Simulation summary

Pb2 S1 Te1 in P4/mmm by PBEsol → V/N 29.7 Å3/atom
CsCl-type AuZn by PBEsol → V/N 15.3 Å3/atom; vs lab value: volume 16.23 Å³/atom (diffraction)
Li2AgGe in F-43m by PET-OMAD-S (machine-learned potential) → V/N 14.7 Å3/atom; vs lab value: Li2AgGe (R-3m): volume 15.20 Å³/atom (150 K, diffraction)
rock-salt strontium sulfide in Fm3̄m, [001] axis strained uniaxially by -0.5% by LAK → V/N 27.9 Å3/atom; vs lab value: unstrained SrS (Fm-3m): volume 27.26 Å³/atom (diffraction)
Ba (barium) in Im3̄m, 4.5 GPa by PBEsol → V/N 41.9 Å3/atom; vs lab value: Ba (Im-3m) at ambient pressure: volume 63.44 Å³/atom (300 K, diffraction)
AlN (aluminum nitride), ε_biax = -2% in the (0001) plane by PBEsol → V/N 10.2 Å3/atom; vs lab value: unstrained AlN (P63mc): volume 10.43 Å³/atom (diffraction)
Be1 S2 Zn1 in P3m1, [0001] axis strained uniaxially by +3% by PBEsol → V/N 17.0 Å3/atom
epsilon-tantalum nitride in P6̄2m by PBEsol → V/N 11.2 Å3/atom; vs lab value: volume 11.34 Å³/atom (diffraction)
Li3Sb in Fm-3m by PBEsol+D3(BJ) → V/N 16.0 Å3/atom; vs lab value: volume 17.64 Å³/atom (diffraction)
B20 CoSi in P213, at 3 GPa by PET-OMAD-S (machine-learned potential) → V/N 10.4 Å3/atom
Si1 Sn1 in P6₃mc, ε_biax = +0.75% in the (0001) plane by r2SCAN → V/N 27.5 Å3/atom
C15 CaAl2 in Fd-3m by LDA → V/N 20.3 Å3/atom; vs lab value: volume 21.49 Å³/atom (diffraction)